Simulation summary

DFT-PBEsol run on CdPb5SeTe5 (P3m1, No. 156) finished: computed smallest valence-to-conduction band gap at the same k-point = 0.619 eV
r2SCAN+rVV10 run on Mo4SeTe7 (P3m1, No. 156), -3.6% biaxial strain in the (0001) plane finished: computed smallest valence-to-conduction band gap at the same k-point = 0.978 eV
DFT-HSE06 run on GaAl4N2P3 (I-4m2), +1% uniaxial strain along [001], other dimensions held finished: computed smallest valence-to-conduction band gap at the same k-point = 0.567 eV, energy difference ΔE with respect to the unstrained lattice = 0.788 meV/atom, uniaxial stress σ (positive in tension) = 1.565 GPa
DFT-HSE06 run on O6Sb2Sn (C2/c, No. 15) finished: computed smallest valence-to-conduction band gap at the same k-point = 0.327 eV
HSEsol run on B3Ca5FO9 (Cm, No. 8), +2.25% shear strain between [100] and [010] finished: computed smallest valence-to-conduction band gap at the same k-point = 5.852 eV, median photon energy of the optical transitions = 12.21 eV
HSE06+D3 run on Ti2Sn2S5Se3 (P3m1), at 2 GPa finished: computed smallest valence-to-conduction band gap at the same k-point = 0.910 eV
DFT-r2SCAN run on KLiO2Zn (C2/m, No. 12) finished: computed smallest valence-to-conduction band gap at the same k-point = 2.873 eV
MGGAC run on O4SbY (I41/amd, No. 141) finished: computed smallest valence-to-conduction band gap at the same k-point = 3.469 eV
DFT (LDA) run on SrNiBr6 (R-3) finished: computed smallest valence-to-conduction band gap at the same k-point = 0.473 eV
DFT-PBEsol run on tetragonal scheelite BVO, -2% uniaxial strain along [001] finished: computed smallest valence-to-conduction band gap at the same k-point = 2.123 eV
DFT-HSE06 run on O8SSeTe2 (Cm, No. 8), +1% uniaxial strain along [010] finished: computed smallest valence-to-conduction band gap at the same k-point = 4.210 eV
MS2 run on MgS4TeZn4 (I-4m2, No. 119) finished: computed smallest valence-to-conduction band gap at the same k-point = 1.637 eV
DFT-HSE06 run on CsPo (Pbam, No. 55), +1% biaxial strain in the (001) plane finished: computed smallest valence-to-conduction band gap at the same k-point = 1.384 eV, energy difference ΔE with respect to the unstrained lattice = 0.374 meV/atom, mean in-plane normal stress in the tension-positive convention = 0.144 GPa
DFT (LDA) run on HfS8Sn2Zr (P2/m, No. 10), +2.25% shear strain between [100] and [010] (remark: doubtful: the gap is so narrow that the bands may be crossed or inverted) finished: computed smallest valence-to-conduction band gap at the same k-point = 0.560 eV
r2SCANh run on C14H8Hg2I4S6 (P-1, No. 2), +1.5% biaxial strain in the (001) plane finished: computed smallest valence-to-conduction band gap at the same k-point = 2.739 eV
r2SCAN+rVV10 run on RhTeCl (C2/m) finished: computed smallest valence-to-conduction band gap at the same k-point = 0.989 eV [expt.: band gap 0.7 eV (295 K, transmission EELS excitation onset)]
DFT-HSE06 run on Cd3Pb4S3Se4 (R3m, No. 160) finished: computed smallest valence-to-conduction band gap at the same k-point = 1.171 eV
HSE06+D3(BJ) run on C12H12S4 (P21/c, No. 14), at 3 GPa finished: computed smallest valence-to-conduction band gap at the same k-point = 2.020 eV, hole effective mass (harmonic mean over directions) = 0.653 m_0
MS2 run on BST50 (P4mm, No. 99) finished: computed smallest valence-to-conduction band gap at the same k-point = 2.626 eV [expt.: BaSrTi2O6 (alloy, Pm-3m): smallest direct gap 3.96 eV (film, optical transmittance)]
MN15 run on AsGa6N2P3 (P3m1, No. 156), +1.5% shear strain between [1-100] and [0001] finished: computed smallest valence-to-conduction band gap at the same k-point = 1.319 eV
r2SCAN0 run on zinc metaborate (I4/m, No. 87) finished: computed smallest valence-to-conduction band gap at the same k-point = 7.074 eV
rVV10 run on C2N2S2Se (Pnma), at 0.5 GPa finished: computed smallest valence-to-conduction band gap at the same k-point = 1.999 eV
rVV10 run on C8H12S4 (P-1, No. 2), at 0.5 GPa finished: computed smallest valence-to-conduction band gap at the same k-point = 1.328 eV
GLLB-SC run on HfZr2S5Te (P1) finished: computed smallest valence-to-conduction band gap at the same k-point = 1.947 eV
DFT-HSE06 run on Pb5S4Se (I4/m, No. 87) finished: computed smallest valence-to-conduction band gap at the same k-point = 0.709 eV
MS1 run on AlB3N4 (Amm2, No. 38) finished: computed smallest valence-to-conduction band gap at the same k-point = 6.168 eV
DFT-PBEsol run on O4PtSn (I41md, No. 109) finished: computed smallest valence-to-conduction band gap at the same k-point = 0.732 eV
DFT-r2SCAN run on Cu2O3S (P21/c, No. 14) finished: computed smallest valence-to-conduction band gap at the same k-point = 1.997 eV
DFT-HSE06 run on BiLuO6Sr2 (C2/m, No. 12), -0.8% biaxial strain in the (010) plane finished: computed smallest valence-to-conduction band gap at the same k-point = 4.020 eV, energy difference ΔE with respect to the unstrained lattice = 1.904 meV/atom, mean in-plane normal stress in the tension-positive convention = -2.387 GPa
GW (G0W0 from r2SCAN) run on rock-salt YN (Fm-3m), -1% biaxial strain in the (111) plane finished: computed smallest valence-to-conduction band gap at the same k-point = 1.182 eV [expt.: unstrained YN (Fm-3m): smallest direct gap 1.45 eV (powder, optical absorption edge)]
HSE06+D3 run on Br6SnZr (C2/m, No. 12) finished: computed smallest valence-to-conduction band gap at the same k-point = 2.687 eV, shear modulus (VRH average) = 8.06 GPa, Young's modulus E in the Hill approximation = 20.33 GPa, VRH Poisson's ratio = 0.261
optB88-vdW run on MgCdTe2 (Amm2), +2% uniaxial strain along [010] finished: computed smallest valence-to-conduction band gap at the same k-point = 1.236 eV